Simulation summary

| formula | space group | case | method | remark | result | expt. |
|---|---|---|---|---|---|---|
| CaF2-type nickel disilicide | - | biaxial ε$_{∥}$ = +1.2%, (111) plane | r2SCAN+rVV10 | - | DOS within ~0.2 eV of E$_{F}$ 0.277 states/eV per atom; average v$_{F}$ 6.559 10⁵ m/s; Drude ħω_p (rms average over x, y and z) 5.391 eV; in-plane Drude plasma frequency 5.424 eV; Drude plasma energy ħω_p along the c axis 5.327 eV; ⟨ρλ⟩ (orientational average) 13.81 10⁻¹⁶ Ω m² | unstrained NiSi2 (Fm-3m): plasma energy = 4.6 eV (Drude fit to optical constants); unstrained NiSi2 (Fm-3m): plasma energy = 4.6 eV |
| Ag$_{2}$CuC$_{3}$N$_{3}$S$_{3}$ | Cm | - | DFT-HSE06 | - | volumetric mass density 2.914 g/cc; average nearest-neighbor distance 1.525 Å; a 7.260 Å; lattice constant b 12.56 Å; lattice parameter c 6.115 Å; ∠(a, c) of the conventional cell 112.0 degrees | - |
| C49-titanium disilicide | - | - | r2SCAN+D3(BJ)-ATM | - | DOS within ~0.2 eV of E$_{F}$ 0.245 states/eV per atom | - |
| ZnLi$_{2}$SiS$_{2}$Se$_{2}$ | C2 | - | DFT-PBEsol | - | aggregate shear-wave velocity V$_{S}$ 2.370 km s⁻¹; Debye temperature (elastic) 289.6 K | - |
| TiNi5Sb | P4/mmm | - | DFT-r2SCAN | - | volume 13.3 A^3/atom | - |
| Sn3Cd2HgTe6 | P3m1 | - | DFT-r2SCAN | without LO-TO splitting | highest Γ-point phonon frequency 150 cm⁻¹ | - |
| InAl3As4 | Pm | on the lattice of InAl3P4 | DFT (LDA) | - | m$_{h}$* (harmonic average over directions) 0.278 m_0 | - |
| intermetallic Fe$_{2}$RuCo$_{3}$Ga$_{6}$ | C2/m | - | DFT-r2SCAN | doubtful: the cell and its end members may not have kept one structure | enthalpy of mixing ΔH$_{mix}$ from the P4/mmm end members FeCoGa$_{2}$ and RuCoGa$_{2}$ 0.068 meV/atom | - |
| magnesium beryllium zinc sulfide (MgBe$_{2}$ZnS$_{4}$) | P$\bar{4}$2m | biaxial ε$_{∥}$ = +1%, (001) plane | evGW0@r2SCAN | - | computed smallest valence-to-conduction band gap at the same k-point 4.955 eV | - |
| WMn2 | Fd-3m | - | DFT-HSE06 | without LO-TO splitting | highest Γ-point phonon frequency 241 cm⁻¹ | - |
| AuAg$_{2}$Pt$_{3}$Ca$_{3}$Sr$_{3}$ | C2 | biaxial ε$_{∥}$ = +1.2%, (100) plane | rVV10 | - | DOS within ~0.4 eV of E$_{F}$ 0.414 states/eV per atom | - |
| intermetallic CaNiZn$_{4}$ | P$\bar{6}$m2 | - | SevenNet-0 (machine-learned potential) | - | elastic stiffness c44 24.48 GPa; Hill-averaged Poisson ratio 0.356; longitudinal wave speed c$_{L}$ in a polycrystal 3.987 km s⁻¹; aggregate shear-wave velocity V$_{S}$ 1.883 km s⁻¹; Debye temperature (elastic) 246.2 K | - |
| TiIrRhIn | I-4m2 | -0.5% biaxial strain in the (001) plane | PET-OMAD-S (machine-learned potential) | without LO-TO splitting | highest Γ-point phonon frequency 241 cm⁻¹ | - |
| aluminum tin selenide (Al$_{2}$SnSe) | I$\bar{4}$2d | biaxial ε$_{∥}$ = +3%, (110) plane | DFT-r2SCAN | - | lattice strain perpendicular to the (110) planes -1.519 % | - |
| intermetallic VCu$_{3}$ | Pm$\bar{3}$m | using the VIr$_{3}$ cell parameters | DFT-HSE06 | - | net magnetization 0.97 μB/atom | - |
| intermetallic NbRh$_{7}$ | Fm$\bar{3}$m | - | rev-vdW-DF2 | - | DOS within ~0.2 eV of E$_{F}$ 1.030 states/eV per atom | - |